Computed values

compound; symmetry; system; method; theoretical band gap [eV]; experimental value
BaSrGe2O6; Fm-3m; -; HSE06; 1.51; -
Sn2Se; P63/mmc; -; HISS; 0.00; -
LaNi2P2; I4/mmm; at 2.5 GPa; MS0; 0.00; LaNi2P2 (I4/mmm) at ambient pressure: band gap 0 eV (a metal, no gap)
MgBi2O6; P42/mnm; +2% uniaxial strain along [001]; PBE0-1/3; 2.25; unstrained MgBi2O6 (trirutile, P42/mnm): band gap 1.66 eV (powder, UV-Vis diffuse reflectance)